Computed values

ZrHSe (space group R-3m); r²SCAN; average volume per atom: 17 A^3/atom
Nb2BAs (space group R3m); r²SCAN; average volume per atom: 15 A^3/atom
K2Ag2Cl (space group P4/mmm); vdW-DF3-opt2; average volume per atom: 27 A^3/atom
RhCa2H7 (space group R-3m); r²SCAN; average volume per atom: 14 A^3/atom
KPdBi (space group Cmcm); r2SCAN+rVV10; average volume per atom: 27 A^3/atom
BiLiS2 (space group C2/m); r2SCAN+rVV10; average volume per atom: 21 A^3/atom
Bi3HgRh2 (space group Fmm2); GGA-PBE; average volume per atom: 23 A^3/atom
SnPbI4 (space group P21/m); rev-vdW-DF2; average volume per atom: 42 A^3/atom
BaHf2SnO6 (space group R3m); r²SCAN; average volume per atom: 15 A^3/atom
ScCoTe (space group F-43m); r2SCAN+rVV10; average volume per atom: 18 A^3/atom
Ba2KNH2 (space group P-3m1); r2SCAN+D3; average volume per atom: 23 A^3/atom
NaZrTcH6 (space group P4/nmm); r²SCAN; average volume per atom: 9 A^3/atom
ZnNi2Sc (space group Fm-3m); r²SCAN; average volume per atom: 13 A^3/atom
Ir5Ta4Sb5 (space group I-4), non-spin-polarized; HSE; average volume per atom: 21 A^3/atom
Ca2Ti3O8 (space group C2/m); r²SCAN; average volume per atom: 12 A^3/atom
Cd4NaAs3 (space group R-3m); r²SCAN; average volume per atom: 25 A^3/atom [measured: volume 24.12 Å³/atom (200 K, diffraction)]
Pd2As (space group Cmc21); r²SCAN; average volume per atom: 16 A^3/atom [measured: volume 14.98 Å³/atom (diffraction)]
CuY3Cl3 (space group Pm-3m); r2SCAN+rVV10; average volume per atom: 24 A^3/atom
CaSnH (space group P4/nmm); r²SCAN; average volume per atom: 20 A^3/atom
RbCl3 (space group Pnma); HSE; average volume per atom: 32 A^3/atom
SrBr2 (space group Pnnm); r2SCAN+rVV10; average volume per atom: 37 A^3/atom [measured: SrBr2 (P4/n): volume 32.22 Å³/atom (diffraction)]
Na2LiSb (space group P63/mmc); r²SCAN; average volume per atom: 26 A^3/atom
CaNbO2N (space group P4bm); r2SCAN+rVV10; average volume per atom: 12 A^3/atom
BaS2 (space group I4/mcm); r2SCAN+rVV10; average volume per atom: 27 A^3/atom [measured: BaS2 (C2/c): volume 29.04 Å³/atom (diffraction)]
Na2SO4 (space group C2); r²SCAN; average volume per atom: 14 A^3/atom [measured: Na2SO4 (Cmcm): volume 12.57 Å³/atom (diffraction)]
Na2Ti2Sb2O (space group I4/mmm); r²SCAN; average volume per atom: 20 A^3/atom [measured: volume 20.40 Å³/atom (diffraction)]
Cd2S2O4 (space group I-42d); r²SCAN; average volume per atom: 18 A^3/atom
SrI2 (space group Pnma); r2SCAN+rVV10; average volume per atom: 46 A^3/atom [measured: volume 42.38 Å³/atom (diffraction)]
Ga2CdSiN4 (space group I-42m); HSE; average volume per atom: 12 A^3/atom
Pd2MgLu (space group P4/mmm); GGA-PBEsol; average volume per atom: 18 A^3/atom
Mg7Bi (space group P-6m2); r²SCAN; average volume per atom: 23 A^3/atom
CaIrZnH6 (space group F-43m), no spin; r²SCAN; average volume per atom: 9 A^3/atom